DFT results

1. bismuth nickelate in P21/c, No. 14: r²SCAN+rVV10 net magnetization 0.20 μB/atom
2. FeCl2·2H2O in Immm, No. 71: r²SCAN+U+rVV10 calculated band-gap energy 3.38 eV
3. CrIBr2 in P-1: HSE06 calculated direct gap Eg^dir 2.51 eV
4. Ba2MnUO6 in Fm-3m, No. 225: r²SCAN+U calculated direct gap Eg^dir 1.12 eV
5. La2InSe4Cl in Pmc21, No. 26: r²SCAN+rVV10 net magnetization 0.00 μB/atom
6. Sr2PbZrO5 in Ima2: r2SCAN net magnetization 0.00 μB/atom
7. Zr4CuP5 in P-3m1, No. 164: r2SCAN net magnetization 0.00 μB/atom
8. YNb4C5 in R-3m, No. 166: r2SCAN theoretical density 7.20 g/cm3, energy relative to the most stable decomposition products 30 meV per atom, cohesive energy 7.40 eV/atom, N(EF) 0.31 per eV per atom
9. CrNiSi in Pnma, No. 62, no spin: r2SCAN formation energy from the elements -0.21 eV/atom
10. Lu3PdZn2In3 in P-62m, No. 189, element: H: r2SCAN mean binding energy of hydrogen atoms occupying interstitial voids 0.55 eV/atom, volume increase of the H-filled structure relative to the unfilled host -0.1 %, hydrogen uptake in atoms per formula unit 1, E_hull of the H-filled phase (that phase excluded from the hull) -9 meV per atom, unsigned volume change on hydrogen uptake, per atom taken up 0.1 Å3
11. Cs3SbSe3 in P213, No. 198: HSEsol average volume per atom 42.0 Å³ per atom; vs experiment: volume = 42.44 Å³/atom (diffraction)
12. KNbOF3 in P4mm: PBEsol bandwidth W of the frontier d states 1.82 eV, largest transfer integral within the frontier d-band manifold 0.226 eV, spread in frontier d-orbital energies εd 0.00 eV
13. SnGeF8 in Amm2: r²SCAN+rVV10 theoretical density 4.50 g/cm3, cohesive energy 4.05 eV/atom
14. AgAl(SeO4)2 in C2/m: r2SCAN average volume per atom 13.0 Å³ per atom
15. La3Sn7 in Cmmm: PBE formation energy from the elements -0.64 eV/atom
16. BaCu2O4 in Fmmm, No. 69, start: r²SCAN: GW (G0W0 from r²SCAN) calculated band-gap energy 2.62 eV